{"formula": "cubic perovskite STO", "case": "(111) biaxial strain, ε = -2%", "xc": "DFT-r2SCAN", "calculated VBM–CBM gap [eV]": 2.40, "experiment": "unstrained SrTiO3 (perovskite, Pm-3m): band gap = 3.25 eV (ellipsometry)"}
{"formula": "CaCdZnS3", "sg": "P3m1, no. 156", "case": "(0001) biaxial strain, ε = -1%", "xc": "vdW-DF-C09", "strain-induced change in total energy [meV atom⁻¹]": 1.202, "average in-plane stress (tensile positive) [GPa]": -0.779}
{"formula": "WSeTe", "case": "two-dimensional (2D) nanosheet, both in-plane lattice constants changed by +4.5%", "xc": "DFT-r2SCAN", "strain-induced change in total energy [meV atom⁻¹]": 51.89, "mean normal membrane stress (tension positive) [N/m]": 4.994}
{"formula": "hcp lanthanum", "sg": "P63/mmc, no. 194", "case": "(0001) biaxial strain, ε = +0.8%", "xc": "DFT-PBEsol", "V/N [Å3/atom]": 35.2, "experiment": "unstrained La (Fm-3m): volume = 37.30 Å³/atom (diffraction)"}
{"formula": "Pt4Zn3Sn3", "sg": "P2/m, no. 10", "xc": "PET-OMAD-S (machine-learned potential)", "bulk modulus K [GPa]": 131}
{"formula": "GeSiO4", "sg": "P21", "case": "on the lattice of SnSiO4", "xc": "DFT-PBE", "calculated smallest direct gap [eV]": 4.077}
{"formula": "B2 rhodium aluminide", "sg": "Pm-3m, no. 221", "case": "5 GPa", "xc": "DFT-r2SCAN", "N(E) within ~0.2 eV of E_F [states/eV per atom]": 0.223, "average Fermi velocity [10⁵ m/s]": 6.332, "Drude ħω_p (rms average over x, y and z) [eV]": 5.014, "direction-averaged resistivity scaling figure of merit (ρ_0λ) [10⁻¹⁶ Ω m²]": 17.41}
{"formula": "CsCrP2Se7", "sg": "C2, no. 5", "case": "uniaxially strained by +1% along [100]", "xc": "DFT (LDA)", "net spin moment [Bohr magnetons per atom]": 0.27}
{"formula": "SrCu2Ga", "sg": "R-3m, no. 166", "case": "uniaxially strained by -1% along [0001]", "xc": "DFT-r2SCAN", "N(E) within ~0.2 eV of E_F [states/eV per atom]": 0.451, "average Fermi velocity [10⁵ m/s]": 6.485, "strain-induced change in total energy [meV atom⁻¹]": 0.820, "σ_uniaxial (tensile > 0) [GPa]": -0.980}
{"formula": "BVC2", "sg": "P3m1, no. 156", "xc": "DFT-PBE", "calculated VBM–CBM gap [eV]": 0.00}
{"formula": "stannite Cu2ZnSiTe4", "xc": "DFT-PBE", "V/N [Å3/atom]": 27.4}
{"formula": "TiPb2NbO6", "sg": "Pmm2", "xc": "MACE-MPA-0 (machine-learned potential)", "V/N [Å3/atom]": 13.7}
{"formula": "cubic PTO", "xc": "PW91", "calculated smallest direct gap [eV]": 1.622}
{"formula": "SiO2 (silica)", "sg": "Pna21, no. 33", "case": "uniaxially strained by -0.8% along [001]", "xc": "optB88-vdW", "strain-induced change in total energy [meV atom⁻¹]": 0.177, "σ_uniaxial (tensile > 0) [GPa]": -0.568}
{"formula": "rutile hafnia", "sg": "P42/mnm, no. 136", "xc": "WC", "V/N [Å3/atom]": 12.5, "experiment": "HfO2 (P21/c): volume = 11.53 Å³/atom (diffraction)"}
{"formula": "Au3Ag2Cu7", "sg": "P-4m2, no. 115", "xc": "DFT-r2SCAN", "calculated VBM–CBM gap [eV]": 0.00}
{"formula": "B2NP", "sg": "P-6m2, no. 187", "case": "4 GPa", "xc": "GLLB-SC", "hole conductivity effective mass (directional harmonic mean) [mₑ]": 0.091}
{"formula": "rock-salt NbC", "sg": "Fm-3m", "xc": "DFT-PBE", "bulk modulus K [GPa]": 302, "experiment": "bulk modulus = 307 GPa (initial value from lattice parameter compression, shock-based marker pressure scale, high-pressure X-ray diffraction)"}
{"formula": "Ca2HfSnO6", "sg": "C2/m, no. 12", "xc": "SevenNet-0+D3(BJ) (machine-learned potential)", "V/N [Å3/atom]": 12.8}
{"formula": "Sb2S3 (antimony sulfide)", "sg": "R-3m, no. 166", "case": "(0001) biaxial strain, ε = -1%", "xc": "rVV10", "V/N [Å3/atom]": 24.9, "experiment": "unstrained Sb2S3 (Pnma): volume = 24.37 Å³/atom (diffraction)"}
{"formula": "CrFeO3", "sg": "R3c, no. 161", "case": "+2% (0001) biaxial strain, out-of-plane dimension fixed", "xc": "DFT-PBE", "net spin moment [Bohr magnetons per atom]": 0.00}
{"formula": "MnPbF6", "sg": "P4/mmm, no. 123", "xc": "DFT-PBE", "N(E) within ~0.2 eV of E_F [states/eV per atom]": 0.171, "degree of spin polarisation around E_F [%]": 39.28, "maximum site-projected spin moment [μB]": 3.582}
{"formula": "LaGa3", "sg": "Pm-3m, no. 221", "xc": "MACE-MPA-0 (machine-learned potential)", "V/N [Å3/atom]": 22.3}
{"formula": "MgZn4S4Se", "sg": "R3m, no. 160", "case": "(0001) biaxial strain, ε = -1.2%", "xc": "DFT-PBEsol", "strain along the (0001) plane normal [%]": 0.821}